Calculated properties

When SrLi₄Ge₃ [P4/mmm, tetragonal] is calculated with SevenNet-0 (machine-learned potential) (remark: doubtful: it relaxed to a cell whose proportions differ from the given one's by over 8%), the elastic constant C11 is 59.19 GPa, the elastic constant C12 is 7.47 GPa, the elastic constant C13 is 20.21 GPa, the elastic constant C33 is 42.49 GPa and the elastic constant C44 is -1.96 GPa.
We ran BEEF-vdW on CaSn₂S₃ [P3̄m1, trigonal] (external pressure of 4.5 GPa) and found that its onset of strong absorption (10 per μm) is 1.913 eV, its reflectance at 589 nm is 40.39 %, its refractive index at 589 nm is 4.378, its extinction coefficient at 589 nm is 0.676, its refractive index at 193 nm is 1.101 and its extinction coefficient at 193 nm is 2.000.
When Sr₂ZrO₂Te₂ [I4/mmm, tetragonal] is calculated with PBEsol (remark: doubtful), the mean electron mass is 0.46 m_e.
We ran LDA on NbRhCo₄ [F4̄3m, cubic] (ferromagnetic alignment) and found that its net moment is 0.94 μB/atom.
We ran PET-OMat-S (machine-learned potential) on RhAg3Cu4 [Pmm2] and found that its shear modulus (Hill average) is 34.72 GPa, its Young's modulus (Hill average) is 95.35 GPa, its Poisson's ratio (Hill average) is 0.373, its longitudinal speed of sound in a polycrystal is 4.180 km/s, its transverse speed of sound in a polycrystal is 1.880 km/s and its elastic Debye temperature is 259.6 K.
We ran PBEsol on PtMn [P4/mmm, tetragonal] (+2.25% uniaxial strain parallel to [100]) and found that its net moment is 0.00 μB/atom.
When Li4Sr4Bi3Sb [I4mm] (+0.75% uniaxial strain along [100]) is calculated with PET-OMAD-S (machine-learned potential), the volume is 28.2 Å³/atom.
When BaMgPH [P4/nmm, tetragonal] is calculated with SevenNet-0 (machine-learned potential), the volume is 23.6 Å³/atom.
When Zn3Se2Te [I-4m2] (+1% uniaxial strain along [100]) is calculated with PBE0-1/3, the calculated band gap is 3.17 eV.
When Ni₂Se₃ [Cmcm, orthorhombic] is calculated with HSE06, the onset of strong absorption (10 per μm) is 1.706 eV, the reflectance at 589 nm is 39.65 %, the refractive index at 589 nm is 3.894, the extinction coefficient at 589 nm is 1.362, the refractive index at 193 nm is 1.763 and the extinction coefficient at 193 nm is 1.579.
In the lab, C6H6O4 (P21) shows a volume of 9.73 Å³/atom (173 K, diffraction). We ran rVV10 on C₆H₆O₄ [P2₁, monoclinic] and found that its volume is 9.2 Å³/atom.
We ran LAK on RbKTiCl₆ [I4̄, tetragonal] (using the RbKZrCl₆ cell parameters) (remark: doubtful) and found that its hole mass (harmonic mean over directions) is 2.742 m_e.
When Ba₄Co₂AuZn [P6̄m2, hexagonal] is calculated with r2SCAN, the density of states within about 0.2 eV of the Fermi level is 1.107 states/eV per atom, the spin polarisation near the Fermi level is -35.11 % and the largest spin moment on one atom is 1.798 μB.
We ran WC on Ta₂O₅ [C2/m, monoclinic] (-2.25% biaxial strain in (010), no Poisson relaxation) and found that its mean electron mass is 0.68 m_e.
When ZrTa3Ge2 [Fmm2] is calculated with r2SCAN, the energy of formation is -0.43 eV/atom.
We ran LDA on CrMoN₂ [P4/mmm, tetragonal] (external pressure of 6 GPa) and found that its calculated band gap is 0.00 eV.